Computed values

formula & symmetry & system & experiment & theory & volume [Å³/atom] \\
\hline
PbGe$_2$S$_2$Se & Cmc2$_1$, no. 36 & - & - & HSE06 & 27.1 \\
BaTe$_3$ & Cmcm, no. 63 & - & - & PBEsol & 38.3 \\
V$_2$CN & Amm2, no. 38 & - & - & r²SCAN+rVV10 & 9.4 \\
HfTiB4 & P6/mmm & 2 + 2 superlattice & - & PBEsol & 9.1 \\
Cs$_2$AgTaSe$_4$ & Fddd, no. 70 & -1% axial strain in the [010] direction & - & PET-MAD-S 1.6 (machine-learned potential) & 35.6 \\
Al2PAs & Pmc21 & +1.5% uniaxial strain along [100] & - & GFN1-xTB (tight binding) & 21.6 \\
L12 Pt$_3$Sn & - & under biaxial strain of -2% in the (001) plane & unstrained Pt3Sn (Pm-3m): volume = 16.00 Å³/atom (diffraction) & r2SCAN & 16.1 \\
LaYSb & P4/nmm, no. 129 & - & - & PBEsol & 30.0 \\
Ti$_2$Ir$_3$Al & P4/mmm, no. 123 & - & - & PBEsol & 14.2 \\
PdIn & Pm-3m & -2% biaxial strain in the (111) plane & - & HSE06 & 17.2 \\
Cd4SnTe5 & R-3m & - & - & PBEsol & 27.7 \\
Cu4SSeTe2 & P3m1, #156 & +2% equibiaxial strain in (10-10) & - & PBEsol & 21.0 \\